Within DFT-r2SCAN, Ag10InSn (No. 12) (remark: doubtful: the k-mesh, or the interpolation on it, may be too coarse) is found to have a mean distance to the nearest neighbour of 2.899 Å, a lattice constant a of 8.495 Å, a lattice constant b of 8.479 Å, a lattice constant c of 6.407 Å and a β of the conventional cell of 109.3 °. Within DFT-r2SCAN, L10 CoPt (-1% strain applied along the [001] axis) (remark: without LO-TO splitting) is found to have a top optical phonon of 212 cm-1. SrLaZn3In (No. 156) was studied in WC, where its density of states within about 0.2 eV of the Fermi level equals 0.743 states/eV per atom. calcite CaCO3 (No. 167) was studied in DFT-HSE06, where its volume equals 12.4 Å³/atom. Experiment gives CaCO3 (R-3c) a volume of 12.24 Å³/atom (diffraction).